First-principles data

tetragonal ZnMgS<sub>2</sub> in P-4m2 / DFT (PBEsol) / heat of formation: -1.11 eV per atom
monoclinic Pd<sub>2</sub>Co<sub>3</sub>Si<sub>10</sub> in C2/m / DFT (PBE) (remark: doubtful: it includes the strain energy of another functional's geometry) / heat of formation: -0.36 eV per atom
ThCr2Si2-type Co<sub>2</sub>LaP<sub>2</sub> / DFT (PBE) (remark: doubtful: it includes the strain energy of another functional's geometry) / heat of formation: -0.99 eV per atom
Mn6IrPt in P-6m2 / DFT-LDA (remark: doubtful: it includes the strain energy of another functional's geometry) / heat of formation: -0.20 eV per atom
orthorhombic TiSnPb<sub>2</sub>O<sub>6</sub> in Pmm2 / SevenNet-l3i5+D3(BJ) (machine-learned potential) / heat of formation: -1.92 eV per atom
Sc4AlN5 in I4/mmm / revPBE / heat of formation: -1.77 eV per atom
Ti5NbC3N3 in P3m1 / DFT (PBE) / heat of formation: -1.27 eV per atom
orthorhombic Co<sub>3</sub>Rh in Cmmm / PET-OMat-S (machine-learned potential) / heat of formation: 0.06 eV per atom
tetragonal Al<sub>2</sub>CoTi in P4/mmm / DFT (PBEsol) / heat of formation: -0.40 eV per atom
monoclinic FeBi<sub>2</sub>AlO<sub>6</sub> in C2/m / r2SCAN meta-GGA (remark: doubtful: it includes the strain energy of another functional's geometry) / heat of formation: -1.75 eV per atom
hexagonal TaCu<sub>2</sub>N<sub>2</sub>Br in P-6m2 / DFT-LDA / heat of formation: -0.38 eV per atom
HfNbC2 in P4/mmm / DFT (PBE) / heat of formation: -0.82 eV per atom
InGaN2 in F-43m / vdW-DF-C09 (remark: doubtful: it includes the strain energy of another functional's geometry) / heat of formation: -0.40 eV per atom
monoclinic Al<sub>2</sub>GaN<sub>3</sub> in Cm, ordering with Cm symmetry, 39% of pairs unlike / DFT (PBE) / heat of formation: -1.06 eV per atom
tetragonal TiHfPb<sub>2</sub>O<sub>6</sub> in P4mm / SevenNet-l3i5 (machine-learned potential) / heat of formation: -2.43 eV per atom
Re6Co2PbO18 in R-3m / PBE+U / heat of formation: -1.77 eV per atom
trigonal GaSc<sub>3</sub>As<sub>4</sub> in P3m1 / PBE+rVV10L (remark: doubtful: it includes the strain energy of another functional's geometry) / heat of formation: -0.77 eV per atom
tetragonal WSrO<sub>4</sub> / r2SCAN meta-GGA / heat of formation: -2.89 eV per atom; vs measured: formation enthalpy -1639 kJ/mol (298 K, Barin's thermochemical tables)
hexagonal ReMo<sub>3</sub>S<sub>8</sub> in P-6m2 / PBE+D3(BJ) / heat of formation: -0.85 eV per atom
orthorhombic Zr<sub>3</sub>NbO<sub>8</sub> in Pmm2 / SevenNet-l3i5 (machine-learned potential) / heat of formation: -3.03 eV per atom
tetragonal perovskite TiBaO<sub>3</sub> / DFT (PBEsol) / heat of formation: -3.22 eV per atom; vs measured: formation enthalpy -1659.8 kJ/mol (298 K)
orthorhombic VTi<sub>2</sub>ZrSi<sub>4</sub> in Pmmm / r2SCAN meta-GGA / heat of formation: -0.44 eV per atom
Na₄CoAl₂O₆ in Pnnm / PBE+U / heat of formation: -2.04 eV per atom
tetragonal Bi<sub>2</sub>InTl in P4/mmm / MACE-MPA-0 (machine-learned potential) / heat of formation: 0.03 eV per atom
trigonal MoHfN<sub>2</sub> in P-3m1 / DFT (PBEsol) / heat of formation: -1.05 eV per atom
CsCl-type ZnLa in Pm-3m / r2SCAN meta-GGA / heat of formation: -0.34 eV per atom; vs measured: formation enthalpy -59.99 kJ/mol (powder, 298 K, solution calorimetry in liquid tin)
orthorhombic TaSbO<sub>5</sub> in Pmc2<sub>1</sub> / DFT (PBEsol) / heat of formation: -2.10 eV per atom
LiOsCa2O6 in Fm-3m / r2SCAN meta-GGA / heat of formation: -2.14 eV per atom
Ru2BSb in P21 / RPBE / heat of formation: 0.22 eV per atom
CaLiAs in P-62m / MS2 (remark: doubtful: it includes the strain energy of another functional's geometry) / heat of formation: -1.10 eV per atom
monoclinic Sn<sub>2</sub>Cu<sub>2</sub>AuNi<sub>3</sub> in Pm / PET-OMat-S (machine-learned potential) / heat of formation: -0.07 eV per atom
monoclinic Co<sub>4</sub>CaSrAs<sub>4</sub> in C2/m / SevenNet-0 (machine-learned potential) / heat of formation: -0.63 eV per atom